Crystal, Space group, System, Functional, Result, expt.
C4H2BN, R3m, -, r2SCAN+rVV10, shear modulus G 95 GPa; tensile modulus 228 GPa, -
TaSi2, Fddd, -, "r2SCAN, at 300 K with vibrations", V(300 K) from r2SCAN with phonon contributions 14.67 Å³/atom, TaSi2 (P6422): volume 14.47 Å³/atom (diffraction)
Nb4WCN4, Amm2, (017) slab, r2SCAN meta-GGA, γ_surf 3.15 J/m², -
TiSi2O6, Pbca, -, r2SCAN meta-GGA, crystallographic density Dx 3.19 g/cm³; decomposition energy (negative if stable) 28 meV per atom; crystal binding energy relative to isolated atoms 6.55 eV per atom, -